Computed values

1. rhombohedral TlBiS2 [R-3m]: HSE06 volume 27.3 Å³ per atom [experiment: volume = 26.59 Å³/atom (295 K, diffraction)]